According to DSH, orthorhombic CsH$_{2}$SI (space group Pmma, orthorhombic) has a calculated min. direct gap of 6.561 eV.
At the r2SCAN+D3(BJ)-ATM+SOC level, CuAlTe2 (space group Pm) (at 1.5 GPa) shows a calculated min. direct gap of 0.904 eV. When CuAlTe2 (I-42d) at ambient pressure is measured, the band gap is 2.06 eV (approximate).
At the HSE03 level, rhombohedral ZnTlAs$_{3}$O$_{6}$ (space group R3, rhombohedral) shows a calculated min. direct gap of 3.953 eV, a Voigt–Reuss–Hill shear modulus of 4.85 GPa, a Hill-averaged Young's modulus of 13.43 GPa, a second-order elastic constant C$_{11}$ of 26.02 GPa, a second-order elastic constant C$_{12}$ of 10.17 GPa and a second-order elastic constant C$_{13}$ of 15.88 GPa.
According to HSE06, monoclinic MgSiAs$_{2}$ (space group Cm, monoclinic) has a calculated min. direct gap of 0.763 eV and a hole effective mass (harmonic mean over directions) of 0.553 m_e. In experiments on MgSiAs2 (I-42d), the band gap is 1.83 eV.
According to GW (G0W0 from r2SCAN), rhombohedral Mg$_{3}$Zn$_{2}$O$_{5}$ (space group R$\bar{3}$m, rhombohedral) has a calculated min. direct gap of 5.298 eV.
At the GW (G0W0 from r2SCAN) level, monoclinic AgZnInSe$_{3}$ (space group Cm, monoclinic) shows a calculated min. direct gap of 0.863 eV.
At the M06-SX level, triclinic In$_{2}$AlGaB$_{2}$As$_{6}$ (space group P1, triclinic) shows a calculated min. direct gap of 1.250 eV.
According to vdW-DF-cx, trigonal SrZnO$_{2}$ (space group P3$_{1}$21, trigonal) (on the lattice of BaZnO2) has a calculated min. direct gap of 2.101 eV. As measured, SrZnO2 (Pnma) has a band gap of 3.95 eV (nanostructure, optical absorption edge).